Simulation summary

SevenNet-0 (machine-learned potential) predicts that the (10-10) facet of Al3Cu in P-3m1 (4.8 Å slab) has a surface energy γ of 0.75 J/m². GGA-PBE gives the (100) facet of orthorhombic nickel germanide in Pnma (5.3 Å slab) an average DOS within approximately ±0.2 eV of the Fermi level of 0.628 states/eV per atom. GGA-PBEsol gives AlTi3O6 in R3 a calculated electronic band gap of 0.00 eV. PBE+D3(BJ) gives a sheet of HfTiS2Se2 in P2/m (3 layers) a cleavage energy Ecl of 0.49 J/m². GFN1-xTB (tight binding) predicts that W3NbS8 in P-6m2 has an average DOS within approximately ±0.4 eV of the Fermi level of 0.258 states/eV per atom. PBE+D3 predicts that an atomically thin sheet of indium monotelluride (InTe) in P63/mmc (1L nanosheet) has an ionization potential of 5.42 eV. optB88-vdW gives the (100) facet of ScLa3 in Imm2 (9.0 Å slab) an average DOS within approximately ±0.2 eV of the Fermi level of 1.663 states/eV per atom. HSE06@PBE gives neutral V_Ga in Al3GaN4 in P-43m (32 atoms/cell) a calculated width of the largest electronic gap close to EF of 2.548 eV, a calculated E_LUMO − E_HOMO of 1.173 eV, a total magnetic moment per cell of 3 Bohr magnetons and a maximum local spin moment of 0.223 Bohr magnetons. Experimentally, Al0.75Ga0.25N (alloy, wurtzite, P63mc) has a band gap of 5.25 eV (film, 300 K, deep-UV photoluminescence). GGA-PBE gives the (0001) surface of Cu3Sn in P63/mmc (4.3 Å film) a mean nearest-neighbor separation of 2.624 Å, a vertical distance between the film's topmost and bottommost nuclei of 2.515 Å and a shortest interatomic distance of 2.562 Å. GGA-PBE predicts that the (100) facet of SnCuAg2 in Pmmn (7.1 Å slab) has an average DOS within approximately ±0.2 eV of the Fermi level of 0.331 states/eV per atom. GGA-PBEsol gives a neutral Zn vacancy in ZnSnO3 in R32 (40-atom cell) a total magnetic moment per cell of 2 Bohr magnetons and a maximum local spin moment of 0.201 Bohr magnetons. WC gives the (10-10) surface of ZrS in P63/mmc (11.6 Å film) an average DOS within approximately ±0.2 eV of the Fermi level of 0.531 states/eV per atom.